We ran HSE06 on CdZnS$_2$ in Pmn2$_1$ and found that its volume is 22.6 Å³/atom.
We ran r²SCAN+rVV10 on the (100) surface plane of CoCrAs$_2$ in Pmn2$_1$ (6.9 Å film) and found that its theoretical bandgap energy is 0.00 eV.
We ran r2SCAN on the point defect V$_{Fe}^{0}$ (site 1 of 3) in Sr$_4$Fe$_3$IrSi$_4$ in P$\bar{4}$m2 (24-atom cell) and found that its average outward relaxation of the first-neighbor shell around the defect is -0.076 Å and its largest displacement magnitude among host-lattice atoms is 0.088 Å.
When PdCoNiRhO$_6$ in R3 is calculated with PBEsol, the volume is 9.7 Å³/atom.
When the (010) surface plane of KCN in Cc (10.9 Å film) is calculated with LDA (remark: doubtful: it includes the strain energy of another functional's geometry), the surface formation energy is 0.28 J/m2.
We ran r2SCAN on the (100) surface plane of Ga$_2$BN$_3$ in Imm2 (4.4 Å film) and found that its surface formation energy is 1.80 J/m2.
When S substituting for P (next to 3 Mo and 3 W) in TaW2MoP4 in P3m1 (1 in 16) is calculated with HSE06, the substitution energy E$_{sub}$ is 0.98 eV.
When La$_4$Cu$_2$O in I4/mmm is calculated with r2SCAN, the formation energy per atom is -0.93 eV per atom.
When antiperovskite Ba$_3$SnO is calculated with AM05, the bulk modulus B is 41 GPa.
When NiWO4 in P2/c is calculated with HLE17 (remark: not the ground state), the maximum atom-resolved spin moment is 1.624 μ_B. Measurements on NiWO4 (P2/c) find an ordered moment of 2.25 μB (for Ni, by neutron diffraction, on a single crystal).
When the (100) surface of Mg4CuZn in I422 (9.8 Å film) is calculated with r2SCAN (remark: doubtful), the density of electronic states g(E) within roughly 0.2 eV on either side of the Fermi level is 0.474 states/eV per atom.
When the (110) surface of AgAuPdSn in F-43m (4.6 Å film) is calculated with HISS (remark: doubtful), the vacuum work function is 4.44 eV.
When Zr6C2N in P42/mnm is calculated with PET-OMAD-S (machine-learned potential), the formation energy per atom is -0.93 eV per atom.
When the point defect Se$_{O}$ (next to 2 Ti) in K2NiF4-type Sr$_2$TiO$_4$ (1 in 20) is calculated with RS-DDH, the theoretical largest energy gap near the Fermi level is 3.362 eV and the theoretical energy of the lowest unoccupied state relative to the highest occupied state is 3.362 eV. Experimentally, undoped Sr2TiO4 (Ruddlesden-Popper n=1 layered perovskite, tetragonal, I4/mmm) has a band gap of 3.33 eV (powder, UV-Vis diffuse reflectance).
When Li$_4$SO$_3$H$_4$ in Pm is calculated with PBEsol, the formation energy per atom is -1.38 eV per atom.
We ran WC on Zr$_5$Pb$_3$O in P6$_3$/mcm and found that its density of electronic states g(E) within roughly 0.4 eV on either side of the Fermi level is 0.563 states/eV per atom.
We ran HSE06 on LuCuSi in P6$_3$/mmc and found that its theoretical bandgap energy is 0.00 eV.
We ran r²SCAN+D3(BJ) on the point defect V$_{Ga}^{0}$ (site 4 of 4) in InGaPAs in R3m (48-atom cell) (remark: doubtful: the moment doesn't fit the electron count, so bands are partly filled on this k-mesh) and found that its total magnetic moment per cell is 1.219 μ_B and its maximum atom-resolved spin moment is 0.408 μ_B.
We ran HSEsol on the (100) surface of MgCdSSe in Pmn21 (6.2 Å film) and found that its VBM depth below vacuum is 6.57 eV.
When Zn substituting for B in AgBC4N4 in P-43m (1 in 4) is calculated with DD-RSH-CAM, the theoretical largest energy gap near the Fermi level is 5.318 eV, the theoretical energy of the lowest unoccupied state relative to the highest occupied state is 2.628 eV, the total magnetic moment per cell is 1 μ_B and the maximum atom-resolved spin moment is 0.736 μ_B.
We ran HSE06 on CaZnIn$_4$ in Cmcm and found that its theoretical bandgap energy is 0.00 eV.
We ran PBEsol on ZrIr$_4$Sn$_6$ in I$\bar{4}$2m and found that its formation energy per atom is -0.30 eV per atom.
When the (11$\bar{2}$0) surface plane of Ta$_2$VO$_6$ in P$\bar{3}$1m (10.3 Å film) is calculated with TASK, the magnetic moment is 0.33 μB per atom.
When a (110)-oriented slab of Zr$_3$Te (about 10 Å thick, with Se for the outermost Te) is calculated with HISS, the density of electronic states g(E) within roughly 0.2 eV on either side of the Fermi level is 0.667 states/eV per atom.
We ran HSE06 on As substituting for Sn (site 2 of 4) in La3Ru2Sn7 in P2/m (1 in 14) and found that its substitution energy E$_{sub}$ is -0.42 eV.
We ran vdW-DF-cx on a (001) film of SrMgZn (about 8 Å thick (on the ordered crystal's own axes), with Ba for the outermost Sr) and found that its vacuum work function is 0.23 eV.
When the (001) surface of LaPdGe2 in Cmcm (8.8 Å film) is calculated with PET-MAD-S 1.6 (machine-learned potential), the surface formation energy is 0.96 J/m2.
We ran r2SCAN on silver on the magnesium site in Mg2Rh5ZnB2 in P4/mbm (sublattice concentration 1/8) and found that its a-axis lattice constant is 9.352 Å, its length of lattice vector c is 2.899 Å, its average bond length at the dopant site (15 nearest neighbors) is 2.855 Å and its lattice volume change on a per-atom basis is 0.196 %.
When a neutral H interstitial in Ta2NbWS8 in P-6m2 (36-atom cell, from the pure elements) is calculated with r²SCAN+D3(BJ), the E$_{form}$ is -0.60 eV.
We ran LDA on ZrPt$_5$As in P4/mmm and found that its density of electronic states g(E) within roughly 0.4 eV on either side of the Fermi level is 0.417 states/eV per atom.
We ran LDA on Mg2MnI4Br2 in C2/m and found that its magnetic moment is 0.56 μB per atom.
We ran rVV10 on a sheet of SrS2O6 in R3 (3 layers) and found that its energy of cleavage is 0.14 J/m2.